Simulation summary

Compound, Symmetry, Case, Method, Remark, Result, measured
tetragonal SiZr2TiO8, #82, -, SevenNet-0 (machine-learned potential), -, formation energy -3.1 eV per atom, -
tetragonal sodium copper zinc oxide NaCuZnO2, #107, pressurized to 7.5 GPa, LAK, -, density of states within about 0.2 eV of the Fermi level 0.136 states/eV per atom, -
hexagonal titanium vanadium molybdenum nitride TiVMo2N4, #187, sheared by +0.75% between the [11-20] and [0001] axes, GGA-PBEsol, -, mean distance to the nearest neighbour 2.105 Å; shortest distance from Ti to its first shell of neighbours 2.144 Å; longest distance from Ti to its first shell of neighbours 2.161 Å, -
rhombohedral silver chromium diselenide (AgCrSe2), #160, +3% (11-20) biaxial strain, PET-OMat-S (machine-learned potential), -, "energy relative to the unstrained cell 12.69 meV/atom; mean in-plane stress, positive in tension 2.991 GPa", -
monoclinic ordered Ge0.5Si0.5O2, #14, -, r2SCAN meta-GGA, -, volume 8 Å³ per atom, -
2H-tungsten(IV) sulfide, -, -2.25% strain applied along the [11-20] axis, r2SCAN+D3(BJ), doubtful, electron effective mass 0.52 electron masses, -
zinc-blende scandium(III) nitride, -, -, GGA-PBEsol, -, density 3.452 g/cm³; mean distance to the nearest neighbour 2.096 Å; lattice constant a 4.841 Å; mean distance from the Sc site to its 4 nearest neighbours 2.096 Å, "ScN (phase not stated): density = 4.21 g/cm³ (theoretical density, cubic)"
AlB2-type YB2, P6/mmm, -, DFT-LDA, -, density of states within about 0.2 eV of the Fermi level 0.335 states/eV per atom; mean Fermi velocity 5.895 10⁵ m/s, -
tetragonal scandium gold germanide ScAuGe, #131, -, GGA-PBE, -, calculated band gap 0.0 eV, -
monoclinic ordered HfTa1.5Nb0.5C3, #6, -, MACE-MPA-0 (machine-learned potential), -, formation energy -0.8 eV per atom, -
hexagonal vanadium lead sulfide VPbS2, #194, -3% (11-20) biaxial strain, PET-MAD-S 1.6 (machine-learned potential), -, "energy relative to the unstrained cell 18.81 meV/atom; mean in-plane stress, positive in tension -5.196 GPa", -
monoclinic potassium vanadium tantalum oxide K2VTa6O18, #12, -, PBE+U, -, magnetic moment 0.0 μB per atom, -
trigonal MoSSe, #164, +1.5% strain applied along the [0001] axis, GFN1-xTB (tight binding), doubtful: it relaxed to a cell whose proportions differ from the given one's by over 8%, volume 19 Å³ per atom, -
orthorhombic yttrium scandium nitride YSc2N3, #71, pressurized to 4 GPa, GGA-PBE, doubtful: the gap is so narrow that the bands may be crossed or inverted, calculated smallest direct gap 0.530 eV, -
omega-phase titanium, -, +2% (10-10) biaxial strain, GGA-PBE, without LO-TO splitting, highest zone-center phonon 209 cm⁻¹, -
hexagonal Sn6SiO8, #186, +0.5% strain applied along the [0001] axis, GGA-PBE, -, volume 19 Å³ per atom, unstrained Sn6SiO8 (P63mc): volume = 18.77 Å³/atom (diffraction)
monoclinic ordered In0.5Ga0.5As0.5Sb0.5, #6, -4.5% (010) biaxial strain, GGA-PBEsol, -, lattice constant a 7.137 Å; lattice constant b 4.481 Å; lattice constant c 10.10 Å; density 5.882 g/cm³; mean distance to the nearest neighbour 2.508 Å; shortest distance from As to its first shell of neighbours 2.398 Å, -
PbS, -, sheet, GGA-PBE, -, calculated smallest direct gap 1.670 eV, -
mercury tin sulfide HgSnS2, -, 2D form, HSE06 hybrid DFT, -, calculated smallest direct gap 1.092 eV, -
InGaN2, P-4m2, -, r2SCAN meta-GGA, without LO-TO splitting, highest zone-center phonon 627 cm⁻¹, -
SiIn, Pm-3m, -, GGA-PBE, -, density 5.567 g/cm³; mean distance to the nearest neighbour 3.025 Å; lattice constant a 3.493 Å; shortest distance from In to another atom 3.025 Å, -
orthorhombic CsPbIClBr, #47, sheared by +4.5% between the [010] and [100] axes, r2SCAN+D3(BJ), -, calculated band gap 1.6 eV, -
trigonal Ta3B2Si, #164, +1.6% strain applied along the [0001] axis, DFT-LDA, -, lattice constant a 3.222 Å; lattice constant c 8.879 Å; density 12.32 g/cm³; mean distance to the nearest neighbour 2.303 Å; shortest distance from Ta to its first shell of neighbours 2.218 Å; longest distance from Ta to its first shell of neighbours 2.288 Å, -
rhombohedral yttrium monoaluminate (YAlO3), #167, -, GW (G0W0 from PBE), -, calculated band gap 7.2 eV, -
orthorhombic silver aluminum antimonide Ag6AlSb, #25, -1% strain applied along the [010] axis, PET-OMAD-S (machine-learned potential), -, "energy relative to the unstrained cell 0.360 meV/atom; uniaxial stress, positive in tension -0.659 GPa", -
orthorhombic plumbous oxide (PbO), #31, -, HSE06@PBE, -, calculated band gap 2.7 eV, PbO (phase not stated): band gap = 2.0 eV (indirect)
HTaO3, R3c, -, PET-OMat-S (machine-learned potential), -, volume 9 Å³ per atom, -
TaNb, Cmmm, on the lattice of TaW, r2SCAN meta-GGA, -, calculated band gap 0.0 eV, -
ordered ReS1.5Se0.5, -, 2D form, DFT-LDA, -, density of states within about 0.2 eV of the Fermi level 0.235 states/eV per atom, -
tetragonal ordered Sn0.5Ge0.5C7, #115, pressurized to 4 GPa, GGA-PBE, -, lattice constant a 5.552 Å; lattice constant c 3.930 Å; density 4.928 g/cm³; mean distance to the nearest neighbour 1.665 Å; shortest distance from Sn to its first shell of neighbours 1.940 Å; longest distance from Sn to its first shell of neighbours 1.940 Å, -
trigonal gold gallium telluride AuGaTe2, #164, -, GGA-PBEsol, -, volume 24 Å³ per atom, -
monoclinic intermetallic Ru2RhPt, #10, pressurized to 5 GPa, revTPSS, -, density of states within about 0.2 eV of the Fermi level 1.149 states/eV per atom; mean Fermi velocity 4.664 10⁵ m/s, -